DFT results

- TaNb5C5 (No. 8): PET-OMat-S (machine-learned potential) volume 12.4 Å³/atom
- GaAlSb2 (No. 26), strained +1.8% in shear between [100] and [010]: PBE lowest optical phonon at the zone centre (negative if imaginary) 41.85 cm⁻¹
- Y3InGa3AlN8 (Pm), +2% uniaxial strain along [001]: r²SCAN calculated band gap 1.46 eV
- AuCu3O2 (No. 166): HSE06 calculated band gap 1.63 eV
- Bi2S3, nanosheet: CHGNet 0.3.0 (machine-learned potential) (remark: without LO-TO splitting) highest zone-center phonon frequency 199 cm-1
- Sn2SSe3 (No. 164): LDA hole mass (harmonic mean over directions) 0.539 m_e
- TiPdSi2 (No. 11), +1.6% (100) biaxial strain, out-of-plane dimension fixed: PBE density of states within about 0.2 eV of the Fermi level 0.357 states/eV per atom, energy relative to the unstrained cell 6.509 meV/atom, mean in-plane stress, positive in tension 4.314 GPa
- Fe2Co3Ni3 (R-3m): EAM (force field) (remark: without LO-TO splitting) highest zone-center phonon frequency 281 cm-1
- RbFeF3 (Pm-3m): optB86b-vdW (remark: not the ground state) largest spin moment on one atom 3.547 μB; vs measured: ordered moment 4.6 μB (for Fe)
- Sc2InAlN4 (No. 65), +2% [100] uniaxial strain, lateral dimensions fixed: PBE mean distance to the nearest neighbour 2.195 Å, shortest distance from In to its first shell of neighbours 2.309 Å, longest distance from In to its first shell of neighbours 2.389 Å
- Pb (No. 227), pressurized to 1.5 GPa: r²SCAN+rVV10 calculated band gap 0.00 eV; vs measured: Pb (Fm-3m) at ambient pressure: band gap 0 eV (a metal, no gap)
- Sr6GaN5 (No. 193): PBEsol calculated smallest direct gap 0.238 eV
- fluorite-type CoSi2, pressurized to 4.5 GPa: r²SCAN lattice constant a 5.275 Å, density 5.207 g/cm³, mean distance to the nearest neighbour 2.284 Å, shortest distance from Co to its first shell of neighbours 2.284 Å, longest distance from Co to its first shell of neighbours 2.284 Å, change in volume -2.131 %; vs measured: CoSi2 (Fm-3m) at ambient pressure: a = 5.365 Å (300 K); CoSi2 (cubic, Fm-3m) at ambient pressure: density 4.95 g/cm³
- δ-ZrH2 (No. 225): r²SCAN density of states within about 0.2 eV of the Fermi level 0.438 states/eV per atom, mean Fermi velocity 2.693 10⁵ m/s
- PtSn4 (No. 68), under uniaxial strain of -1.5% in the [001] direction: PET-MAD-S 1.6 (machine-learned potential) energy relative to the unstrained cell 1.507 meV/atom, uniaxial stress, positive in tension -1.279 GPa
- MnP-type FeAs: PBE net magnetic moment 0.00 μB/atom
- Lu4O3Se3 (Cm): PBE formation energy -2.69 eV/atom
- TiVS2Se2 (No. 10): LDA net magnetic moment 0.00 μB/atom
- Cr6IrPd (P-6m2): PBE density 10.05 g/cm³, mean distance to the nearest neighbour 2.504 Å, lattice constant a 5.312 Å, lattice constant c 4.129 Å, mean distance from the Cr site to its 12 nearest neighbours 2.604 Å
- In4AlP5 (No. 44): PBE volume 25.1 Å³/atom
- Al2O3 (R-3), -1.5% biaxial strain in the (0001) plane: HSE06 calculated smallest direct gap 7.799 eV; vs measured: unstrained Al2O3 (α, R-3c): band gap 8.8 eV (direct)
- TeMoO6 (No. 99), at the lattice parameters of WMoO6: SevenNet-l3i5 (machine-learned potential) lowest optical phonon at the zone centre (negative if imaginary) -119.0 cm⁻¹
- ZrTiO4 (No. 65), under uniaxial strain of +1.5% in the [001] direction: MACE-MPA-0 (machine-learned potential) energy relative to the unstrained cell 2.390 meV/atom, uniaxial stress, positive in tension 4.245 GPa
- HfSiC2 (No. 160): PBEsol (remark: without LO-TO splitting) highest zone-center phonon frequency 782 cm-1
- Sr2AsH (P4/mmm), -2% biaxial strain in the (001) plane: LDA energy relative to the unstrained cell 7.489 meV/atom, mean in-plane stress, positive in tension -2.517 GPa
- Sn3N4 (P31c): PET-MAD-S 1.6 (machine-learned potential) volume 17.0 Å³/atom
- LiScF4 (R-3m): rSCAN calculated band gap 6.65 eV
- Ga2AlN2Sb (No. 156): HSEsol calculated band gap 0.00 eV
- NiO, nanosheet, at the lattice parameters of SnO: PBE work function 5.17 eV
- PtRhCu2 (No. 12): PBEsol density 13.56 g/cm³, mean distance to the nearest neighbour 2.609 Å, lattice constant a 8.597 Å, lattice constant b 2.662 Å, lattice constant c 4.624 Å, β of the conventional cell 100.2 °
- HfZr2C2N (P3m1): PBE (remark: doubtful: it includes the strain energy of another functional's geometry) formation energy -1.34 eV/atom
- Ti2CN (No. 123): PBE volume 9.9 Å³/atom